formula & space group & system & experiment & method & remark & result \\
\hline
tetragonal AlFe2Si & P4/mmm, tetragonal & -3.6% equibiaxial strain in (100) & - & DFT-PBEsol & - & electronic density of states near the Fermi level (within about 0.2 eV) 0.782 states/eV per atom; avg. Fermi velocity vF 2.974 10⁵ m/s; ΔE vs. the undeformed cell 36.97 meV atom⁻¹; average in-plane stress (σxx + σyy)/2 (tensile > 0) -16.08 GPa \\
orthorhombic ZrSi2CGe2 & Imm2, orthorhombic & +1.5% equibiaxial strain in (100) & - & DFT-PBEsol & - & lowest optical phonon frequency at Γ (imaginary shown as negative) 46.35 cm⁻¹ \\
W3TiCN3 & P4mm & - & - & DFT-HSE06 & - & electronic density of states near the Fermi level (within about 0.2 eV) 0.378 states/eV per atom \\
D03 triiron aluminide & - & +2.4% equibiaxial strain in (111) & - & DFT-PBEsol & - & lowest optical phonon frequency at Γ (imaginary shown as negative) 190.0 cm⁻¹ \\
tetragonal In2La3 & I4/mmm, tetragonal & - & - & AM05 & - & electronic density of states near the Fermi level (within about 0.2 eV) 1.232 states/eV per atom \\
monoclinic Ag3CuNi & Cm, monoclinic & - & - & DFT-HSE06 & - & electronic density of states near the Fermi level (within about 0.2 eV) 0.297 states/eV per atom \\
monoclinic VCa3O4 & P2/c, monoclinic & - & - & SevenNet-l3i5 (machine-learned potential) & without LO-TO splitting & highest optical phonon frequency at Γ 507 cm⁻¹ \\
tetragonal NbLuS4 & I41/a, tetragonal & - & - & PET-OMAD-S (machine-learned potential) & - & Γ-point frequency of the computational cell's topmost phonon branch 400.3 cm⁻¹ \\
Sc2In2YN5 & C2/m & - & - & DFT-HSE06 & - & calculated bandgap energy 2.5 eV \\
tetragonal HfFe4Si3 & P4/mmm, tetragonal & - & - & DFT-r2SCAN & - & atomic volume 11 Å³ per atom \\
cubic Cd3ZnS4 & P-43m, cubic & - & - & DFT (LDA) & doubtful: it includes the strain energy of another functional's geometry & E_mix (ref. ZnS and CdS, both F-43m) 9.804 meV atom⁻¹ \\
orthorhombic ZnCdSSe & Pmn21, orthorhombic & - & - & r2SCAN+D3(BJ)-ATM & doubtful: it includes the strain energy of another functional's geometry & formation enthalpy -0.8 eV/atom \\
tetragonal PtTi2 & I4/mmm, tetragonal & - & - & PET-OMAD-S (machine-learned potential) & - & bulk elastic modulus 157 GPa \\
rhombohedral BiLi2NaI6 & R3, rhombohedral & +3% equibiaxial strain in (0001) & - & DFT-r2SCAN & - & lowest optical phonon frequency at Γ (imaginary shown as negative) 33.39 cm⁻¹; mean high-frequency relative permittivity 4.447; directionally averaged long-wavelength refractive index 2.109; birefringence Δn (ne − no) -0.021 \\
Au5Sn & R32 & +0.75% uniaxial strain along [0001] & unstrained Au5Sn (R32): volume = 17.88 Å³/atom (diffraction) & CHGNet 0.3.0 (machine-learned potential) & - & atomic volume 19 Å³ per atom \\
cubic AgLiPtSb & F-43m, cubic & lattice parameters set to PtPdAgSb values & - & DFT-r2SCAN & - & mean NN distance 2.819 Å; mean bond length between the Li site and its 8 nearest neighbours 2.819 Å \\
K2SeCl4 & I4/mmm & - & - & LAK & - & atomic volume 29 Å³ per atom \\
orthorhombic TiZr2GeO8 & C222, orthorhombic & - & - & DFT-HSE06 & - & calculated bandgap energy 4.5 eV \\
Al2Te5 & I4/m & - & - & PBE0-1/3 & - & calculated bandgap energy 2.9 eV \\
tetragonal PtMo2W & P4/mmm, tetragonal & - & - & PET-OMAD-S (machine-learned potential) & - & bulk elastic modulus 306 GPa \\
Cd5ZnSe3Te3 & P3m1 & - & - & r2SCAN+D4 & - & formation enthalpy -0.6 eV/atom \\
hexagonal CuPt5 & P-62m, hexagonal & - & - & SCAN+rVV10 & - & electronic density of states near the Fermi level (within about 0.2 eV) 1.458 states/eV per atom \\
monoclinic Pb5S3Se2 & C2/m, monoclinic & - & - & DFT-PBEsol & - & Debye temperature from elastic constants 219.9 K \\
ZnCd3Te3Se & R3m & - & - & PET-OMAD-S (machine-learned potential) & - & bulk elastic modulus 44 GPa \\